First-principles data

HSE06 predicts that NdTa2O6F [Imma] (remark: 4f levels left out) has a computed E_g (direct) of 4.96 eV and a computed band gap with SOC of 4.64 eV. HSE06 predicts that ordered Mg₀.₅Hg₀.₅Te [No. 160] has a computed E_g (direct) of 0.98 eV and a computed band gap with SOC of 0.69 eV. r2SCAN+U gives Ca₃V₂Si₄O₁₄ [No. 15] a maximum local magnetic moment of 1.46 μB, a μ_0M_s of 0.00 T and an energy advantage of parallel spin alignment over the best alternative arrangement of -7 meV per magnetic atom. HSEsol predicts that PbZrO4 [P2/c] has a volume of 13 Å3/atom. r2SCAN predicts that CdGeO₃ ilmenite [No. 148] has a mass per unit volume of 6.83 g/cm^3, an E_hull (compound itself excluded from the hull) of 12 meV per atom and a cohesion energy of 4.33 eV/atom. When CdGeO3 (diopside type, C2/c) is measured, the density is 5.7 g/cm³ (direct density measurement). r2SCAN+rVV10 predicts that ordered CuTe₀.₇₅S₀.₂₅ [No. 31] has a shear modulus μ of 10 GPa and a Young's modulus of 29 GPa. r2SCAN+rVV10 predicts that monoclinic YO(OH) has a volume of 11 Å3/atom. r2SCAN+rVV10 gives Cs₂RbAu₃As₂ [No. 166] a volume of 32 Å3/atom. r2SCAN gives antifluorite Na₂Te a computed E_g (direct) of 2.67 eV. r2SCAN gives Ba₆Y₂Al₄O₁₅ [No. 13] a computed band gap E_g of 4.6 eV. AFQMC on cohesion (with the RPA's size correction) gives Cs2LiBiF6 [Fm-3m] an AFQMC atomization energy per atom of 3.919 eV/atom and a relative correlation contribution to the cohesive energy of 37 %. the RPA on formation and cohesion (on r2SCAN's orbitals) gives Sc₂O₃ [No. 167] a compound formation energy from RPA total energies of -3.84 eV/atom and a RPA atomization energy per atom of 6.88 eV/atom. In experiments on Sc2O3 (Ia-3), the cohesive energy is 7.03 eV per atom (with the zero-point motion left in, extrapolated to 0 K, from enthalpies of formation and atomisation). In experiments on Sc2O3 (cubic, Ia-3), the formation enthalpy is -1909 kJ/mol. r2SCAN gives CaMn₄Al₈ [No. 139] a shear modulus μ of 68 GPa and a Young's modulus of 160 GPa. HSE06 predicts that InAl₂N₃ [No. 36] has a formation enthalpy of -0.9 eV/atom. DD-RSH-CAM with spin-orbit coupling predicts that InAl₂P₃ [No. 44] has a computed DD-RSH-CAM E_g(min. direct) − E_g(fundamental) of 0.12 eV. r2SCAN gives the (110) surface of Y2(SeO3)2(SeO4) [C2/c] a γ_surf of 0.2 J m⁻². r2SCAN predicts that CdAl4As4S [R3m] has an ε_∞ (r2SCAN) of 7.67. r2SCAN+rVV10 gives TaNi₂Te₃(101̄) [No. 11] (no spin) a γ_surf of 0.2 J m⁻². r2SCAN+U predicts that Pb₂MnReO₆ [No. 107] has a computed E_g (direct) of 0.90 eV. r2SCAN gives the (110) surface of TiTa8 [I4/mmm] a γ_surf of 2.4 J m⁻². r2SCAN gives the (10-1) surface of TiNb2C2 [C2/c] a γ_surf of 2.0 J m⁻². r2SCAN predicts that perovskite CdHfO₃ has a shear modulus μ of 85 GPa and a Young's modulus of 223 GPa. r2SCAN predicts that ordered BeSn₀.₅Ge₀.₅P₂ [No. 82] has a K_0 of 84 GPa. r2SCAN gives ferroelectric LiNbO3 [R3c] a net magnetization of 0.0 Bohr magnetons per atom. r2SCAN predicts that CaPbTi2O6 [R3] has a K_0 of 135 GPa. r2SCAN0 gives Sr₃Ga₂O₆ [No. 148] a net magnetization of 0.0 Bohr magnetons per atom. DD-r2SCANH with spin-orbit coupling predicts that Ag3AsSe3 [R3c] has a computed band gap E_g of 1.6 eV. r2SCAN gives MnPdGe [P-62m] a maximum local magnetic moment of 3.92 μB, a μ_0M_s of 0.92 T, a magnitude of the spin polarization at the Fermi level of 0.00 % and an energy advantage of parallel spin alignment over the best alternative arrangement of 9 meV per magnetic atom. As measured, it has a net moment of 1.17 μB/atom (at 6 K). HSE06 gives LuCrO₄ [No. 141] a maximum local magnetic moment of 0.77 μB, a μ_0M_s of 0.00 T and an energy advantage of parallel spin alignment over the best alternative arrangement of -2 meV per magnetic atom. r2SCAN+U predicts that CaCrF₆ [No. 148] has a K_0 of 12 GPa. r2SCAN gives RhSn₂ [No. 140] a formation enthalpy of -0.4 eV/atom. HSE06 predicts that CaHPO₄ [No. 1] has a computed E_g (direct) of 7.38 eV.